Simulation summary

Formula	Space group	System	Method	Remark	Result	observed
Ru2Ir	P-3m1, trigonal	(0001) facet, slab thickness = 19.7 Å	PW91	-	E_vac − EF 5.21 eV	-
D022-TiGa3	-	(100) facet, slab thickness = 7.5 Å	WC	doubtful: it includes the strain energy of another functional's geometry	specific surface energy 1.67 J m-2	-
Si11C	Cm	neutral Si vacancy (site 2 of 11), 36-atom cell	PBEsol	-	mean density of states in a window of roughly ±0.4 eV centred on EF 0.164 states/eV per atom	-
güggenite (MgCu2O3)	-	(100) facet, slab thickness = 8.1 Å	revPBE+D3(BJ)	doubtful: it includes the strain energy of another functional's geometry	specific surface energy 1.33 J m-2	-
rhombohedral BiFeO3	R3c	neutral Bi-on-Fe antisite, 30-atom cell	PBE	-	net spin magnetisation per cell 5 μB; largest local magnetic moment (spin contribution) 3.535 μB	-
SbBN2	P-3m1	C substituting for N (next to 3 Sb), 1 in 16	rev-vdW-DF2	-	unit-cell parameter a 2.859 Å; unit-cell edge length c 15.80 Å; average distance from the dopant site to its 3 nearest neighbors 2.116 Å; lattice volume change on a per-atom basis -0.407 %	-
rock-salt lithium bromide	-	(001) facet, slab thickness = 16.2 Å	revPBE+D3(BJ)	-	specific surface energy 0.43 J m-2	-
wurtzite gallium phosphide	P63mc, hexagonal	-	GLLB-SC	-	calculated VBM–CBM gap 2.27 eV	GaP (P63mc): band gap = 2.19 eV (nanostructure, film, 10 K, photoluminescence excitation)
diindium pentatelluride (In2Te5)	Cmc21, orthorhombic	freestanding sheet, 1-layer	PBE+D3(BJ)	-	ΔHf -0.06 eV atom⁻¹	-
Ga6TeS5	-	freestanding sheet	PBE	-	mean nearest-neighbor separation 2.404 Å; distance between the outermost atomic planes 5.001 Å; unit-cell parameter a 6.442 Å; average distance d_avg from S to the 3 nearest atoms 2.382 Å; average distance d_avg from Te to the 3 nearest atoms 2.655 Å	-
Bi2SO5	Aem2, orthorhombic	-	vdW-DF-cx	-	calculated widest DOS gap near the Fermi level EF 2.566 eV; calculated E_LUMO − E_HOMO 2.566 eV	-
dicobalt boride (Co2B)	I4/mcm, tetragonal	-	LDA	-	magnetic moment per atom 0.67 μB per atom	saturation moment per atom = 0.5222 μB (single crystal, easy-axis spontaneous magnetization from Arrott-Belov plots)